DFT results

compound & space group & system & measured & functional & remark & result \\
\hline
Li$_{6}$CuO$_{4}$ & P4$_{2}$/nmc, No. 137 & - & - & HSE06 hybrid DFT & - & calculated E$_{g}$^dir 3.27 eV \\
IrPd$_{2}$Zn$_{3}$Ga$_{3}$ & P-62m, No. 189 & - & - & r2SCAN meta-GGA & - & Zn NQCC (absolute value) 7.04 MHz; highest Zn NQR frequency 2.06 MHz; V$_{zz}$(Ga) -8.47 ×10²¹ V/m²; EFG asymmetry parameter η at the Ga site 0.09; Ga NQCC (absolute value) 35.0 MHz; highest Ga NQR frequency 17.5 MHz \\
clinopyroxene LiGe$_{2}$VO$_{6}$ & - & - & - & r2SCAN+U & - & average QTAIM atomic volume of Li 3.2 Å^3; average QTAIM atomic volume of Ge 7.6 Å^3; average QTAIM atomic volume of V 8.0 Å^3; average QTAIM atomic volume of O 14.0 Å^3 \\
La$_{2}$MgNiBi & P4/mmm, No. 123 & - & - & r2SCAN+rVV10 & - & L* value 76; a* coordinate in CIELAB color space -1; yellowness (b*) 0.00; CIE 1976 a,b chroma 1 \\
K3Pu2O7 & I4/mmm & - & - & r2SCAN meta-GGA & - & absolute local spin moment on Pu including SOC 2.20 μB \\
YNi5 & P6/mmm & - & - & r2SCAN meta-GGA & - & R at λ = 450 nm 60 %; R at λ = 550 nm 60 %; R at λ = 633 nm 62 %; R at λ = 650 nm 62 % \\
AlSbSe$_{3}$ & Cmc2$_{1}$, No. 36 & - & - & r2SCAN+rVV10 & - & Al 3p orbital occupancy per atom 1.7; Sb 5s orbital occupancy per atom 1.9; occupied Sb 5s band center relative to the valence band maximum -8.12 eV; Sb 5p orbital occupancy per atom 2.4; Se 4p orbital occupancy per atom 4.5; occupied Se 4p band center relative to the valence band maximum -2.72 eV \\
Li$_{7}$Sn$_{2}$ & Cmmm, No. 65 & - & - & r2SCAN meta-GGA & - & single-crystal elastic constant C44 11.9 GPa; single-crystal elastic constant C55 34.3 GPa; single-crystal elastic constant C66 39.7 GPa \\
Sr$_{8}$CrRh$_{3}$O$_{16}$ & I-42m, No. 121 & - & - & r2SCAN meta-GGA & - & current spin polarisation P -100 % \\
Sn$_{2}$AsSe$_{4}$ & Cc, No. 9 & Sn-119 Moessbauer spectrometry & - & r2SCAN+rVV10 & - & mean IS (vs. CaSnO$_{3}$ or SnO$_{2}$) 3.13 mm/s \\
SrMg30CrO32 & P4/mmm & - & - & r2SCAN+U & - & energy above the hull (EAH) 59 meV/atom; ρ 3.72 g/cc \\
TiV$_{2}$Sb & Ama2, No. 40 & - & - & r2SCAN meta-GGA & - & Sb 5p orbital occupancy per atom 3.7; antimony 5p band centre (filled states only, Fermi level at zero) -4.32 eV \\
CsCuMgF6 & Imma & - & - & r2SCAN shifted to the HSE06 gap & - & direct absorption onset at α = 1 μm⁻¹ 3.64 eV; calculated E$_{onset}$ − E$_{g}$ 0.04 eV; direct absorption onset at α = 10 μm⁻¹ 3.96 eV; α$_{dir}$(589 nm) 0.00 per μm; ideal solar cell efficiency for a 0.5 μm thick absorber with direct absorption only 0.6 % \\
HT-YbPdSb & - & - & - & r2SCAN meta-GGA & - & unscreened plasma energy of the conduction electrons 2.84 eV; minimum principal-axis bare plasma energy ħω_p,min 2.42 eV; lowest plasmon energy 13.62 eV; solar absorptance of an opaque sample 56 %; T$_{vis}$ of a 10 nm film 38 %; width of the hyperbolic region 0.00 eV \\
Au$_{4}$Zn$_{4}$Sn & I4/m, No. 87 & - & - & r2SCAN meta-GGA & - & Sn 5p orbital occupancy per atom 3.1; tin 5p band centre (filled states only, Fermi level at zero) -3.48 eV \\
C4H11NO4 & P21 & - & volume 7.71 Å³/atom (103 K, diffraction) & r2SCAN+rVV10 & - & V/N 7.4 A^3/atom \\
LaMnN$_{3}$ & C2/m, No. 12 & - & - & r2SCAN meta-GGA & - & energy separation to the next valence band of the same spin 0.13 eV \\
Sr$_{3}$LaAl$_{3}$TaO$_{12}$ & Cmmm, No. 65 & - & - & r2SCAN meta-GGA & - & slope of ln(magnetic moment) vs. ln(volume) 1.26; hydrostatic bulk modulus 186 GPa \\
Nd$_{3}$Si$_{2}$S$_{8}$Br & C2/c, No. 15 & - & - & r2SCAN shifted to the HSE06 gap & 4f levels left out & direct absorption onset at α = 1 μm⁻¹ 3.89 eV; calculated E$_{onset}$ − E$_{g}$ 0.23 eV; direct absorption onset at α = 10 μm⁻¹ 4.21 eV; α$_{dir}$(589 nm) 0.00 per μm; ideal solar cell efficiency for a 0.5 μm thick absorber with direct absorption only 0.2 % \\
Pd$_{3}$In$_{2}$As & Cmcm, No. 63 & - & - & r2SCAN meta-GGA & - & V/N 18.8 A^3/atom \\
La5MnOs3O16 & P-1 & - & - & r2SCAN+U & - & calculated derivative of the smallest direct gap with respect to ln V 1.41 eV; slope of ln(magnetic moment) vs. ln(volume) 0.63; hydrostatic bulk modulus 150 GPa \\
La$_{2}$Ir$_{4}$AlSi$_{3}$ & P-4m2, No. 115 & - & - & r2SCAN meta-GGA & - & E$_{form}$ -1.09 eV per atom \\
TiNb$_{2}$Te$_{6}$ & C2/m, No. 12 & - & - & r2SCAN+rVV10 & - & magnetic moment at the Ti site 0.07 μB; magnetic moment at the Nb site 0.42 μB \\
ZrPd$_{12}$Au$_{6}$ & R-3, No. 148 & - & - & r2SCAN meta-GGA & - & N(E$_{F}$) 0.39 per eV per atom \\
SrCoN & P42/mmc & - & - & r2SCAN meta-GGA & - & slope of ln(magnetic moment) vs. ln(volume) 0.68; hydrostatic bulk modulus 96.6 GPa \\
copper tungsten sulfide & P-42m, No. 111 & - & - & r2SCAN+rVV10 shifted to the HSE06 gap & - & n$_{o}$(589 nm) 2.93; real part of the refractive index for E ∥ c at 589 nm 2.57 \\
La$_{8}$As$_{4}$PS$_{3}$ & R-3m, No. 166 & - & - & r2SCAN+rVV10 & - & L* value 60; a* coordinate in CIELAB color space -3; yellowness (b*) -1; CIE 1976 a,b chroma 3 \\
Sr$_{2}$CaWO$_{6}$ & Pmmn, No. 59 & - & Sr2CaWO6 (P21/c): optical gap 3.6 eV (at room temperature, from the onset of optical absorption) & r2SCAN with spin–orbit coupling & - & E$_{g}$ (r2SCAN+SOC) 3.29 eV \\
Nb$_{6}$CoSn$_{2}$ & P-62m, No. 189 & - & - & r2SCAN meta-GGA & - & Nb 4d PDOS at E$_{F}$ (states/eV/Nb atom) 0.60; Co 3d PDOS at E$_{F}$ (states/eV/Co atom) 0.43; Sn 5s PDOS at E$_{F}$ (states/eV/Sn atom) 0.008; Sn 5p PDOS at E$_{F}$ (states/eV/Sn atom) 0.054 \\
Rb$_{2}$EuF$_{6}$ & P-3m1, No. 164 & - & - & r2SCAN meta-GGA & - & m$_{e}$* 11.00 m_0 \\
Ni$_{3}$RuB$_{2}$ & C2/m, No. 12 & - & - & r2SCAN meta-GGA & - & mean ε2 over 800–2500 nm (interband only, no Drude term) 55 \\
LiTlAg$_{2}$Br$_{6}$ & R3, No. 146 & - & - & r2SCAN+rVV10 & - & m$_{e}$* (∥ ab) 0.42 m_0; electron effective mass along the c axis 0.46 m_0 \\